First-principles data

1. monazite-type BiPO4, silicon atom occupying a phosphorus lattice site (Si_{P}), 1 in 4: DFT (PBEsol) (remark: doubtful: the moment doesn't fit the electron count, so bands are partly filled on this k-mesh) total spin moment per cell 0.852 Bohr magnetons, maximum local spin moment 0.144 Bohr magnetons
2. Ni8Ir2Fe(110) surface (C2/m, monoclinic), 6.8 Å film: HSE06 hybrid DFT calculated bandgap 0.00 eV
3. Pt3Mn(0001) surface (P63/mmc, hexagonal), 9.0 Å film: TM workfunction 5.27 eV
4. ScSb (P63/mmc), (11-20) surface, 4.1 Å film: HSE06 hybrid DFT (remark: doubtful: this k-mesh is coarse for a metal) ionization potential 6.05 eV
5. SnSbTe3 (P-1, triclinic): rVV10 N(E) within ~0.4 eV of EF 0.494 states/eV per atom
6. antiperovskite SnBa3O: MACE-MPA-0 (machine-learned potential) atomic volume 33.2 A^3/atom; vs measured: volume 32.34 Å³/atom (diffraction)
7. Ga5As3Sb2 (I-4m2), neutral Sb vacancy, 30-atom cell: DFT (PBEsol) calculated E_LUMO − E_HOMO 0.000 eV
8. Zr2SSe2Te (Cm, monoclinic), atomically thin sheet, 2 layers: HSE06+D3(BJ) calculated bandgap 0.39 eV